First-principles data

r2SCAN+rVV10 gives LiCuTe (space group F-43m) a calculated band gap of 1.54 eV.
r2SCAN+U predicts that Ba2EuNiTa2O9 (space group P3m1) has a calculated band gap of 0.52 eV.
Experiment gives Ca2MgSi2O7 (P-421m) an optical gap of 7.0 eV (roughly, between 10 K and room temperature, from the excitation spectra of Eu²⁺). HSE06 predicts that dicalcium magnesium disilicate (space group C2/c) has a calculated band gap of 5.89 eV.
PBE predicts that Zn2Y (space group Imma) has a calculated band gap of 0.00 eV.
HSE06 gives arsenic diiodide (space group P-1) a calculated band gap of 2.30 eV.
HSE06 predicts that IrSbSe (space group Pca2_1) has a calculated band gap of 1.53 eV.
HSE06+D3 gives NO2Br (space group Pnma) a calculated band gap of 4.09 eV.
HSE06 gives ordered TlBr0.5Cl0.5 (space group Amm2) a calculated band gap of 2.80 eV.
GW (G₀W₀@HSE06) gives Ag3Cs3Sb2 (space group R-3m) (start: HSE06) a calculated band gap of 2.19 eV.
HSE06 predicts that ordered MoTe1.25Se0.75 (space group P3m1) has a calculated band gap of 0.35 eV.
r²SCAN gives Ga3Ta5Ti2C4 (space group P6_3/mmc) a calculated band gap of 0.00 eV.
In the lab, CaSiN2 (orthorhombic, Pbca) shows an optical gap of 4.16 eV (approximate value, diffuse reflection spectrum). an optimally tuned hybrid predicts that calcium silicon nitride (space group P2_12_12_1) has a calculated band gap of 5.94 eV.
HSE06 predicts that TcAg2Cl6 (space group R-3) has a calculated band gap of 2.62 eV.
HSE06 predicts that Zr3Pt3Sb4 (space group I-43d) has a calculated band gap of 1.09 eV.
Measurements on Mg2SiO4 (forsterite, olivine, Pnma) find a band gap of 8.8 eV (approximate). HSE06 gives Mg2SiO4 (space group Cmc21) a calculated band gap of 6.75 eV.
PBE predicts that GaNiMnMg (space group F-43m) has a calculated band gap of 0.00 eV.
HSE06 predicts that PdBaCsS7 (space group Cm) has a calculated band gap of 1.94 eV.
r²SCAN predicts that Bi3AuAg2Ba3 (space group P-62m) (spin-paired calculation) has a calculated band gap of 0.00 eV.
r²SCAN gives WHfN3 (space group Cmcm) a calculated band gap of 0.00 eV.
rev-vdW-DF2 predicts that YLuO2I2 (space group P4mm) has a calculated band gap of 3.22 eV.
r2SCAN+rVV10 predicts that IrAuTeBr2 (space group P2_1/m) has a calculated band gap of 1.36 eV.
HSE06 gives RuNa3O4 (space group C2/m) a calculated band gap of 2.68 eV.
r²SCAN gives InAu5Pr3 (space group P6_3/mcm) (remark: 4f levels left out) a calculated band gap of 0.00 eV.
PBE predicts that FeWP (space group P-62m) has a calculated band gap of 0.00 eV.